Calculated properties

Calculations on full-Heusler MnCo2Al with PBEsol+DMFT yield a maximum long-time d-shell magnetic moment in the paramagnetic phase of 3.186 μ_B and a largest unscreened (instantaneous) d-shell local moment of 3.420 μ_B. With r²SCAN-L, we obtain for Ti2TaSe2Te4 (P3m1, No. 156) a N(E) within ~0.2 eV of EF of 0.676 states/eV per atom. Calculations on ScBi3Ru2O9 (C2/m, No. 12) (at 20 GPa) with SCAN+rVV10 yield a calculated electronic band gap of 0.00 eV. With MACE-MPA-0 (machine-learned potential), we obtain for MnGaSi (Pnma, No. 62) a Voigt–Reuss–Hill shear modulus of 77.01 GPa, a Young's modulus (Voigt–Reuss–Hill average) of 192.3 GPa, a Voigt-Reuss-Hill Poisson ratio ν_VRH of 0.249, a longitudinal sound velocity vl (polycrystalline) of 5.813 km s⁻¹, a shear sound speed (polycrystalline) of 3.362 km s⁻¹ and an elastic Debye temperature θD of 479.9 K. Calculations on Mg4La2PtZn (Amm2, No. 38) with AM05 yield an atomic volume of 23.2 Å3/atom. Calculations on Ge6SSe2Te3 (C2/m) (at 0.5 GPa) with r2SCAN meta-GGA yield a first-shell Se bond distance (max.) of 2.870 Å and a volume change of -0.840 %. Measurements on VNi2 (Immm) find a volume of 11.57 Å³/atom (diffraction). With HISS, we obtain for Pt2Mo-type VNi2 (Immm, No. 71) an atomic volume of 10.9 Å3/atom. With PET-MAD-S 1.6+D3(BJ) (machine-learned potential), we obtain for MgPbSSe (P-6m2) (+0.8% biaxial strain in the (0001) plane) an atomic volume of 23.4 Å3/atom. With TASK, we obtain for Cs2H2SSe (P-1, No. 2) (P-1 order with 0% unlike pairs) (remark: doubtful: the cells may differ in a second way, such as a distortion that only some of them made, so their differences needn't come from the stated change) a calculated electronic band gap of 4.90 eV. With DFT-LDA, we obtain for Ga5AlN2Sb4 (P3m1) a N(E) within ~0.4 eV of EF of 0.152 states/eV per atom. In the lab, RbCo2Se2 (I4/mmm) shows an ordered moment of 0.59 μB (single crystal, for Co, SQUID-VSM magnetisation). Calculations on RbCo2Se2 (I4/mmm, No. 139) with MS-PBEl (remark: doubtful: it relaxed to a cell whose proportions differ from the given one's by over 8%) yield a N(E) within ~0.2 eV of EF of 0.380 states/eV per atom, a DOS spin polarization near EF of -4.32 % and a maximum local spin moment of 2.156 μ_B. Calculations on Ta3Nb2CrC6 (P3m1, No. 156) (-1.5% uniaxial strain along [1-100]) with PET-OMat-S (machine-learned potential) yield a strain energy Es of 2.965 meV/atom and a stress along the uniaxial loading direction (positive for tension) of -5.845 GPa. Calculations on BaSrAu2S2Cl2 (P4mm) with r2SCAN meta-GGA yield a density of 6.375 g cm⁻³, a ⟨dNN⟩ of 2.758 Å, an a of 4.621 Å, a c-axis length of 9.197 Å and an average distance from the Cl site to its 8 nearest neighbors of 3.130 Å. With DFT (PBEsol), we obtain for ordered In0.75Al0.25Sb (P2/m, No. 10) a N(E) within ~0.2 eV of EF of 0.601 states/eV per atom. Calculations on ordered KTaSe1.5S0.5 (P3m1, No. 156) with DFT (PBEsol) yield an elastic Debye temperature θD of 304.7 K. With PET-OMat-S (machine-learned potential), we obtain for Hg3Be2S5 (R3m, No. 160) (-2% uniaxial strain along [0001]) an atomic volume of 21.4 Å3/atom. Calculations on Cu2CdSnS3Se (P1, No. 1) with r2SCAN meta-GGA yield a density of 5.032 g cm⁻³ and a ⟨dNN⟩ of 2.364 Å. Calculations on TaWIrNi5 (Amm2) with vdW-DF-cx (remark: doubtful: it includes the strain energy of another functional's geometry) yield an E_f of -0.28 eV atom⁻¹. In the lab, BiVO4 (phase not stated) shows a refractive index of 2.45 (single crystal, at 670 nm, mean refractive index). Calculations on BiVO4 (Cmcm, No. 63) with SCAN yield a strong optical absorption onset E_onset at 10 μm⁻¹ of 2.931 eV, a reflectivity at 589 nm of 18.28 %, a refractive index at 589 nm of 2.494, an optical extinction coefficient at a wavelength of 589 nm of 0.000, a refractive index at 193 nm of 2.602 and an optical extinction coefficient at a wavelength of 193 nm of 1.733. Experiment gives Ni3Fe (Pm-3m) a volume of 11.14 Å³/atom (diffraction). With r²SCAN-L, we obtain for L12 Ni3Fe (Pm-3m) an atomic volume of 10.9 Å3/atom. Calculations on ordered Ca2AlGeAs0.5P0.5 (Pm, No. 6) with HSE06 hybrid DFT (remark: doubtful) yield an optical extinction coefficient at a wavelength of 589 nm of 0.735. Calculations on Sc6As3Sb2Bi (C2/m) with DFT (PBEsol) yield an atomic volume of 22.3 Å3/atom. Calculations on Zr2TiS3Se3 (R3, No. 146) (-0.5% uniaxial strain along [11-20]) with r²SCAN+D3(BJ) yield a calculated smallest direct gap of 0.933 eV. With PBE0, we obtain for GeI3F (Pnma, No. 62) (at 4.5 GPa) a calculated electronic band gap of 3.33 eV. With HSE06 hybrid DFT, we obtain for Sc6RuSe2 (P-62m, No. 189) (at 12 GPa) a N(E) within ~0.2 eV of EF of 0.549 states/eV per atom. Calculations on In2GaP2As (Cm, No. 8) with DFT (PBEsol) (remark: without LO-TO splitting) yield a highest phonon wavenumber at q = 0 (without LO–TO splitting) of 349 cm^-1. Calculations on YTiH6 (Fm-3m, No. 225) with r2SCAN meta-GGA yield a calculated electronic band gap of 0.00 eV. With DFT (PBEsol), we obtain for Ni8Mg (I4/mmm) (on the lattice of Ni8Al) a shear sound speed (polycrystalline) of 3.420 km s⁻¹ and an elastic Debye temperature θD of 517.9 K. With DFT (PBEsol), we obtain for Fe6PtPdNi2 (P4mm, No. 99) an elastic constant C13 of 171.3 GPa, an elastic constant C33 of 266.0 GPa, an elastic constant C44 of 108.2 GPa, a maximum local spin moment of 2.850 μ_B, a Voigt-Reuss-Hill Poisson ratio ν_VRH of 0.319 and a longitudinal sound velocity vl (polycrystalline) of 5.503 km s⁻¹. With HSE06 hybrid DFT, we obtain for AuGeSb (F-43m) a calculated electronic band gap of 0.00 eV. Calculations on ZrHgS2 (R-3m, No. 166) with B3PW91 yield a calculated electronic band gap of 1.03 eV. Calculations on Ti2CoNiGe2 (Pmc2_1, No. 26) with r2SCAN meta-GGA yield an atomic volume of 13.6 Å3/atom.